Compound, Symmetry, System, Functional, Remark, Result, experiment
AgScCs2F6, "Fm-3m, no. 225", -, HSE06, -, calculated smallest valence-to-conduction band gap at the same k-point 5.912 eV; directional harmonic mean hole mass ⟨1/m_h*⟩⁻¹ 2.539 m₀, -
AsOF, Cc, -, HSE06+D3, -, calculated smallest valence-to-conduction band gap at the same k-point 5.641 eV; directional harmonic mean hole mass ⟨1/m_h*⟩⁻¹ 1.630 m₀, -
ZnHg2Cd2Te5, "I-4m2, no. 119", -, PBEsol, doubtful: the gap is so narrow that the bands may be crossed or inverted, calculated smallest valence-to-conduction band gap at the same k-point 0.036 eV, -
C5H6N2S5, P-1, -, rVV10, -, calculated smallest valence-to-conduction band gap at the same k-point 0.917 eV, -
AuAgB2S4, "I-4, no. 82", -, HSE12, -, calculated smallest valence-to-conduction band gap at the same k-point 3.283 eV, -
AgGaTe2, P-4m2, -, B1WC, -, calculated smallest valence-to-conduction band gap at the same k-point 0.523 eV; median energy of optical excitations 4.226 eV, AgGaTe2 (I-42d): band gap = 1.15 eV
BiKCl6, "R-3m, no. 166", -, evGW@r²SCAN, -, calculated smallest valence-to-conduction band gap at the same k-point 3.970 eV, -
XeF2, I4/mmm, -, HSE06+D3, -, calculated smallest valence-to-conduction band gap at the same k-point 4.829 eV; directional harmonic mean hole mass ⟨1/m_h*⟩⁻¹ 1.792 m₀, -
Pb2CdSn2S5, R-3m, +0.5% biaxial strain in the (0001) plane, HSE06, -, calculated smallest valence-to-conduction band gap at the same k-point 0.654 eV; total energy per atom referenced to zero strain 0.298 meV per atom; mean in-plane stress (negative in compression) 0.461 GPa, -
IrTe6Br3, "R-3c, no. 167", -, HSE06@PBE, -, calculated smallest valence-to-conduction band gap at the same k-point 1.756 eV, -
AlPSnS, "P3m1, no. 156", -, LDA (VWN), -, calculated smallest valence-to-conduction band gap at the same k-point 0.921 eV, -
Ge2Bi2S5, "Cm, no. 8", -, evGW0@r²SCAN, -, calculated smallest valence-to-conduction band gap at the same k-point 0.982 eV, -
trigonal silver fulminate (AgNCO), -, -, r²SCAN+D3(BJ), -, calculated smallest valence-to-conduction band gap at the same k-point 3.310 eV, -
Nb3TeBr7, "P3m1, no. 156", -, HSE06+D3(BJ), -, calculated smallest valence-to-conduction band gap at the same k-point 1.534 eV, -
AlCsS2, "R-3m, no. 166", -, r²SCAN0, -, calculated smallest valence-to-conduction band gap at the same k-point 4.428 eV, -
HgCdTl4S4, "P2/m, no. 10", on the lattice of Tl4CdHgSe4, r2SCAN, -, calculated smallest valence-to-conduction band gap at the same k-point 1.409 eV, -